First-principles data

CsCl-type NbRu was studied in RPBE, where its volume equals 16.2 Å³ per atom. When it is measured, the volume is 16.14 Å³/atom (diffraction).
SnZnO2 (P4mm) was studied in RPBE, where its hole mass (harmonic mean over directions) equals 0.882 m_e.
Within GGA-PBE, a two-dimensional (2D) nanosheet of InGaSSe (biaxially strained in plane by -1%) is found to have a mean electron effective mass of 0.21 electron masses.
Within PET-OMat-S (machine-learned potential), Ga3Al3N5As (Cm) is found to have a shear modulus (Hill average) of 84.93 GPa, a Young's modulus (Hill average) of 212.5 GPa, a Poisson's ratio (Hill average) of 0.251, a Vickers hardness (empirical estimate) of 12.82 GPa, a longitudinal speed of sound in a polycrystal of 7.361 km/s and a transverse speed of sound in a polycrystal of 4.243 km/s.